First-principles data

Formula; Space group; System; Functional; Remark; Result; experimental value
Sr2IrO4(1 0 1) surface; I4/mmm, #139; outermost layer O, subsurface Sr and, on the other side, outermost layer Sr, subsurface O; DFT (r2SCAN); -; "γ_avg 1.22 J m⁻²; azimuthally averaged mean surface stress (tensile > 0) 1.8 N/m"; -
wurtz-kesterite Ag2ZnSiS4; -; Ag-on-Zn antisite; r²SCAN with HSE06 band edges; further charges may be stable; "(0/-1) level relative to the valence band maximum 0.72 eV; (0/-1) level's depth below the conduction band minimum 2.23 eV"; -
monoclinic ZrO2; P21/c; Cl on O's site next to Ta on Zr's site; hybrid DFT (HSE06); -; "(+4/+2) level relative to the valence band maximum 0.40 eV; (+4/+2) level's depth below the conduction band minimum 4.81 eV; (+2/+1) level relative to the valence band maximum 4.10 eV; (+2/+1) level's depth below the conduction band minimum 1.11 eV; (+1/0) level relative to the valence band maximum 4.54 eV; (+1/0) level's depth below the conduction band minimum 0.67 eV"; -
Au; Fm-3m; -; DFT (r2SCAN); -; Fermi-level density of states g(E_F) in the presence of SOC 0.28 per eV per atom; -
trigonal Cs3Bi2Br9; -; Pb on the Bi site; hybrid DFT (HSE06); -; "(+1/0) level relative to the valence band maximum 0.47 eV; (+1/0) level's depth below the conduction band minimum 2.67 eV; (0/-1) level relative to the valence band maximum 0.84 eV; (0/-1) level's depth below the conduction band minimum 2.29 eV"; -
Sr2GeO4; Pna21, #33; H interstitial; r²SCAN with HSE06 band edges; -; "(+1/-1) level relative to the valence band maximum 3.84 eV; (+1/-1) level's depth below the conduction band minimum 1.64 eV"; -
BaAg2O2; I41/amd, #141; H interstitial, atomic chemical potentials pinned by the products of host decomposition; r²SCAN with HSE06 band edges; further charges may be stable; "formation energy at the VBM for charge state +1 0.14 eV; formation energy at the VBM for charge state -1 4.68 eV"; -
Ba4CaMg(1 0 0) surface; P4/mmm, #123; outermost layer Ba2Mg, subsurface Ba2Ca; DFT (r2SCAN); -; workfunction 2.59 eV; -
AgScP2S6; P-31c, #163; Cl on the S site, at the chemical potential limit most favorable to the defect; r²SCAN+rVV10 with HSE06 band edges; -; "formation energy at the VBM for charge state +1 0.03 eV; formation energy at the VBM for charge state 0 1.51 eV; formation energy at the VBM for charge state -1 3.14 eV"; -
Sb2AsSe2; C2/m, #12; -; r²SCAN+rVV10; -; "exfoliation energy (E_exf) 31.3 meV/Å²; exfoliation energy 149 meV per atom; monolayer ionization potential 4.45 eV"; -
Zr5Pd9P7(0 1 1) surface; Amm2, #38; outermost layer Pd, subsurface P and Pd; DFT (r2SCAN); -; workfunction 4.72 eV; -
Zr2NiAl3; R-3m; (01-12) surface, ending in Zr over 2 Al; DFT (r2SCAN); -; workfunction 3.17 eV; -
Cu(O2)F3; P2/m; (001) surface, ending in O over O, from the bulk band edges; hybrid DFT (HSE06); -; conduction band minimum below the vacuum level 7.39 eV; -
In0.031B0.969P; F-43m, #216; substitutionally disordered alloy; DFT (r2SCAN); -; "mixing energy 58.8 meV per atom; regular solution parameter Ω 3.946 eV per shared site; volumetric mass density 3.11 g/cm3; excess volume over the linear Vegard interpolation between end members 0.1 %"; -
BaMnSb2(0 0 1) surface; I4/mmm, #139; outermost layer 2 Sb, subsurface Ba; r²SCAN+rVV10; -; workfunction 5.32 eV; -
CaSiTeO6; P312; (11-22) surface, ending in O over O, from the bulk band edges; DFT (r2SCAN); -; conduction band minimum below the vacuum level 3.80 eV; -
BaZnO2; P3121, #152; Ba-on-Zn antisite; r²SCAN with HSE06 band edges; -; "(+1/0) level relative to the valence band maximum 0.93 eV; (+1/0) level's depth below the conduction band minimum 3.01 eV"; -
AgI; P4/nmm; -; hybrid DFT (HSE06); -; calculated bandgap in the monolayer limit 3.15 eV; -
CaV4O9; P4/n, #85; -; r²SCAN+U; -; atomic volume 12.3 A^3/atom; volume = 12.42 Å³/atom (diffraction)
hexagonal YInO3; P63cm, #185; -; DFT (r2SCAN); -; calculated min. direct gap 2.86 eV; -
BaCu2As2; I4/mmm; (103) surface, ending in Cu over As; DFT (r2SCAN); -; specific surface energy 0.48 J m⁻²; -
PtPb(0001) surface; P63/mmc, #194; outermost layer a half-occupied layer of Pt, subsurface Pb; DFT (r2SCAN); -; tensile surface stress τ averaged over in-plane directions 1.6 N/m; -
ZnS; -; P migration by the interstitial mechanism, zinc-blende, charge -1; hybrid DFT (HSE06); this method missed its lab check; E_mig for diffusion in three dimensions 0.82 eV; -
BaCuTeF; P4/nmm, #129; neutral Ba-site vacancy, Ba-rich conditions; DFT (r2SCAN); -; "unrelaxed defect formation energy 5.82 eV; Δμ_tot 0.0 μ_B"; -